1. Ce2O3 in P-3m1, (0001) surface, 17.8 Å film: PBEsol magnetization M 0.40 μ_B/atom
2. monoclinic HfZrSe4 in C2/m, sheet, 2 ML: rev-vdW-DF2 ionization energy 5.67 eV
3. rhombohedral Ti2CN(11-20) surface in R-3m, film thickness 6.0 Å: LDA WF 4.06 eV
4. orthorhombic CoNiGeSi(010) surface in Pmn21, film thickness 15.9 Å: PBE average distance from each atom to its closest neighbor 2.315 Å, vertical distance between the film's topmost and bottommost nuclei 15.17 Å, separation of the closest pair of atoms 2.263 Å
5. tetragonal RhCuAl4(100) surface in I422, film thickness 9.0 Å: PBEsol (remark: doubtful) surface energy 1.70 J m⁻²
6. tetragonal PdNiGe(100) surface in P4/nmm, film thickness 5.5 Å: PBE average distance from each atom to its closest neighbor 2.410 Å, vertical distance between the film's topmost and bottommost nuclei 3.737 Å, separation of the closest pair of atoms 2.353 Å
7. SmSI-type HfNCl, neutral nitrogen self-interstitial, 24-atom supercell, +1.6% in-plane biaxial strain, (0001)-oriented in the ordered crystal's frame: HSE06@PBE computed widest gap in the density of states around EF 1.635 eV, computed ε(lowest unoccupied) − ε(highest occupied) 1.594 eV, total magnetization of the cell 1 Bohr magnetons, maximum site-projected spin moment 0.191 Bohr magnetons; vs experimental value: undoped HfNCl (β, R-3m): band gap = 3.5 eV (indirect, approximate)
8. trigonal SnSSe in P3m1, sheet, 5 ML: PBE+D3(BJ) computed band gap 0.66 eV; vs experimental value: SnSSe (alloy, P-3m1): band gap = 1.59 eV (nanostructure, diffuse reflectance)
9. KAg2AsO4 in I-42m, (100) surface, 11.8 Å film: PBEsol ionization energy 5.18 eV
10. tetragonal Zn4TeSe2S in P-42m: HSE06@PBE computed band gap 1.98 eV
11. rhombohedral CoNiGeSi3(11-20) surface in R3m, film thickness 5.7 Å: r2SCAN average distance from each atom to its closest neighbor 2.317 Å, vertical distance between the film's topmost and bottommost nuclei 4.129 Å, separation of the closest pair of atoms 2.291 Å
12. monoclinic Cd2Zn3S5 in Cm, gallium at the cadmium position (site 1 of 2), 1/6 substitution: PBE (remark: doubtful: the moment doesn't fit the electron count, so bands are partly filled on this k-mesh) computed widest gap in the density of states around EF 1.036 eV, computed ε(lowest unoccupied) − ε(highest occupied) 0.000 eV
13. orthorhombic Mo2SSe3 in Pmn21, chlorine at the selenium position (site 1 of 3), 1/12 substitution: PBE+D3(BJ) length of lattice vector a 3.232 Å, cell parameter along the b axis 5.599 Å, c lattice constant 12.54 Å, average distance from the dopant site to its 3 nearest neighbors 2.498 Å, change in average atomic volume -0.881 %
14. rhombohedral In3Te4 in R-3m: PBE+D3(BJ) near-Fermi-level density of states (DOS, window half-width ≈ 0.2 eV) 0.239 states/eV per atom
15. cubic MnZn in Pm-3m: PBEsol V/N 12.7 Å³/atom; vs experimental value: volume = 14.47 Å³/atom (diffraction)
16. fluorite-type CoSi2 in Fm-3m, neutral cobalt-on-silicon antisite defect, simulation box of 24 atoms: r2SCAN near-Fermi-level density of states (DOS, window half-width ≈ 0.4 eV) 0.368 states/eV per atom, spin polarization near the Fermi level 7.40 %, total magnetization of the cell 1.841 Bohr magnetons, maximum site-projected spin moment 1.677 Bohr magnetons
17. monoclinic MgPb2S2Se in C2/m: PBE length of lattice vector a 7.154 Å, cell parameter along the b axis 12.51 Å, c lattice constant 4.071 Å
18. Bi3SbTe6, neutral tellurium vacancy (site 1 of 6) in a sheet, simulation box of 20 atoms: PBEsol+D3(BJ) ionization energy 4.85 eV
19. hexagonal WMoN2(11-20) surface in P63/mmc, film thickness 5.6 Å: LDA average distance from each atom to its closest neighbor 2.058 Å, vertical distance between the film's topmost and bottommost nuclei 4.011 Å, separation of the closest pair of atoms 2.047 Å
20. rhombohedral HfTa4C5 in R-3m, niobium at the hafnium position, 1/4 substitution: r2SCAN energy of substitution 1.05 eV
21. monoclinic PtPdSe2S2 in Pc, sheet, 1L: rev-vdW-DF2 average distance from each atom to its closest neighbor 2.304 Å, thickness excluding van der Waals radii 1.447 Å, length of lattice vector a 5.555 Å, cell parameter along the b axis 5.704 Å
22. monoclinic AlInGaAs3 in Cc: HSE06 (remark: doubtful: it includes the strain energy of another functional's geometry) E_mix (ref. In2GaAs3 and Al2GaAs3, both Imm2) 2.041 meV/atom
23. hexagonal IrRhCu6 in P-6m2, neutral rhodium-on-copper antisite defect (site 1 of 2), simulation box of 24 atoms: PBE near-Fermi-level density of states (DOS, window half-width ≈ 0.4 eV) 0.893 states/eV per atom
24. H-LaBO3 in P21/m, N substituting for O (site 1 of 2), 1 in 18: PBE energy of substitution 5.20 eV